Simulation summary

* Cs2InScH6 in Fm-3m, no. 225: DFT (PBEsol) hole mass (harmonic mean over directions) 0.641 m_e
* Na2LiFe6F18 in P321, no. 150: PBE+U net magnetic moment 0.1 μB/atom
* WSnO4 in P4/mmm, -1.2% biaxial strain in the (110) plane: DFT (PBE) (remark: doubtful) energy relative to the unstrained cell 5.525 meV/atom
* NaLaHf2O6 in P4/mmm, no. 123: DFT (PBE) elastic constant C33 344.6 GPa, elastic constant C44 63.59 GPa, Poisson's ratio (Hill average) 0.284, longitudinal speed of sound in a polycrystal 6.174 km/s, transverse speed of sound in a polycrystal 3.393 km/s, elastic Debye temperature 469.2 K
* Sc3InAlN5 in Cm, no. 8, at the lattice parameters of Sc3GaAlN5: DFT (r2SCAN) static dielectric constant 32
* ordered Ta0.5Nb0.5N in P3m1, no. 156, at 10 GPa: DFT-LDA density of states within about 0.4 eV of the Fermi level 0.303 states/eV per atom
* SrPbTi2O6 in Pmm2, no. 25: SevenNet-0 (machine-learned potential) volume 14 Å³/atom
* ordered SrBr1.5I0.5 in P-6m2, no. 187, (10-10)-plane biaxial strain: +1.5%: GLLB-SC mean electron effective mass 0.44 m_e
* La2Ta2O9 in C2/m: r²SCAN+rVV10 (remark: doubtful) density of states within about 0.4 eV of the Fermi level 0.103 states/eV per atom
* ordered Hf0.25Zr0.75N in Cmmm, no. 65: DFT-LDA (remark: doubtful: it includes the strain energy of another functional's geometry) formation energy -2.2 eV/atom
* O3-NaRhO2: DFT (PBEsol) volume 11 Å³/atom; vs experimental value: volume 10.75 Å³/atom (diffraction)
* NiO in R-3m: DFT-LDA formation energy -0.8 eV/atom; vs experimental value: formation enthalpy -239.7 kJ/mol (powder, 298 K, experimental value from Kubaschewski's thermochemical tables)
* Fe3Co2Mn in P-3m1: MACE-MPA-0 (machine-learned potential) volume 12 Å³/atom
* WMoSe4 in P-6m2, +3% biaxial strain in the (0001) plane: PET-MAD-S 1.6+D3(BJ) (machine-learned potential) energy relative to the unstrained cell 22.87 meV/atom, mean in-plane stress, positive in tension 5.685 GPa
* SrCaIr3O8 in R3m, no. 160: DFT (PBEsol) formation energy -1.5 eV/atom
* Pd5CdSe in P4/mmm: DFT (PBEsol) lowest optical phonon at the zone centre (negative if imaginary) 87.77 cm⁻¹
* ordered K0.5Li0.5S in P3m1, no. 156: DFT-LDA (remark: doubtful: it includes the strain energy of another functional's geometry) formation energy -1.0 eV/atom
* iron palladium (FePd) in P6_3/mmc, no. 194: DFT (PBEsol) volume 13 Å³/atom
* Y2LuScO6 in P3m1, no. 156: SevenNet-0 (machine-learned potential) volume 13 Å³/atom
* AgLiSO4 in P6_3, no. 173: DFT (PBE) (remark: without LO-TO splitting) highest zone-center phonon frequency 1123 cm-1
* MoReS3Se in P3m1, no. 156, (0001)-plane biaxial strain: +2.4%: PBE+D3(BJ) (remark: doubtful) density of states within about 0.4 eV of the Fermi level 0.478 states/eV per atom, spin polarisation near the Fermi level 15.51 %
* ordered AlP0.5As0.5 in R3m, no. 160, +4.5% (0001) biaxial strain, out-of-plane dimension fixed: DFT (PBEsol) mean distance to the nearest neighbour 2.446 Å, shortest distance from Al to its first shell of neighbours 2.403 Å, longest distance from Al to its first shell of neighbours 2.515 Å
* Ga2InSb3 in P3m1, no. 156: DFT (PBEsol) bulk modulus 49 GPa
* Ga3PSb2 in P3m1, at 1.5 GPa: DFT (PBE) volume 26 Å³/atom
* Pb2SiC in Pmm2, no. 25: DFT-LDA density of states within about 0.2 eV of the Fermi level 0.344 states/eV per atom, mean Fermi velocity 8.447 10⁵ m/s
* ordered W0.75Mo0.25Si2 in P2/m, no. 10, +1.6% uniaxial strain parallel to [001]: PET-OMat-S (machine-learned potential) volume 14 Å³/atom
* BiSbTe3, 2D slab, both in-plane lattice constants changed by +1.5%: PET-OMAD-S+D3(BJ) (machine-learned potential) lowest optical phonon at the zone centre (negative if imaginary) 43.06 cm⁻¹
* Pb7S6Se in C2/m, no. 12, +2% uniaxial strain parallel to [001]: DFT (PBE) volume 28 Å³/atom
* Co3Pd in C2/m, no. 12: DFT (PBEsol) (remark: doubtful: it includes the strain energy of another functional's geometry) formation energy 0.1 eV/atom
* tungsten disulfide (WS2) in P6_3/mmc, no. 194: PBE+D3(BJ) static dielectric constant 12
* ZnSiAsSb in R3m, no. 160, (0001)-plane biaxial strain: +1%: SevenNet-l3i5 (machine-learned potential) volume 25 Å³/atom
* GaAlAs2 in R3m, on the lattice of GaAlP2: PBE+D3(BJ) computed band gap 1.3 eV